According to r2SCAN+rVV10, MoSiTe3 (R-3) has a ΔE_f of -0.13 eV per atom.

According to hybrid DFT (HSE06), ScGaTa2O8 (P-4m2) has a net magnetization of 0.00 μ_B/atom.

According to hybrid DFT (HSE06), CsAuS (Cmcm) has a theoretical band gap of 2.72 eV.

At the DFT-PBE level, HoPt2Ge2 (I4/mmm) shows a ΔE_f of -0.78 eV per atom.

According to DFT-PBE, Th3P4-type La3Se4 has a ΔE_f of -2.02 eV per atom. Experimentally, La3Se4 (I-43d) has a formation enthalpy of -1340 kJ/mol (298 K).

According to G₀W₀@r2SCAN (with r2SCAN's spin-orbit coupling added), RhAsS (Pmn21) has a theoretical E_g^dir (G0W0+SOC) of 1.47 eV and a theoretical difference between the direct and fundamental band gaps (G0W0+SOC) of 0.75 eV.

According to DFT (r2SCAN), Sr3CuFe2O8 (Pmmm) has a density of 5.61 g/cm3, an energy relative to the most stable decomposition products of 14 meV/atom, a cohesive energy per atom of 5.13 eV per atom and a density of states at the Fermi energy of 0.09 per eV per atom.

At the r2SCAN+D4 level, 2H-WSe2 (P63/mmc) shows a density of 9.09 g/cm3 and an energy relative to the most stable decomposition products of -617 meV/atom. Experiment gives it a density of 9.4 g/cm³ (2H).